Calculated properties

According to PBE+D3(BJ), thortveitite-type Ca$_{2}$As$_{2}$O$_{7}$ has a calculated electronic band gap of 3.48 eV.
At the PBEsol level, europium tin antimonide (EuSnSb$_{2}$) (No. 156) shows an E$_{form}$ of -0.12 eV/atom.
In experiments on CdSb (Pbca), the volume is 28.46 Å³/atom (diffraction). According to r²SCAN, cadmium antimonide (CdSb) (No. 123) has a cell volume per atom of 27.9 Å³/atom.
At the r²SCAN level, NiAs-type MnSe (No. 194) (uniaxial strain ε = +1% along [1-100]) (remark: doubtful: the differences between the cells may be largely numerical noise or rounding) shows a lowest optical phonon frequency at Γ (imaginary shown as negative) of 64.96 cm⁻¹.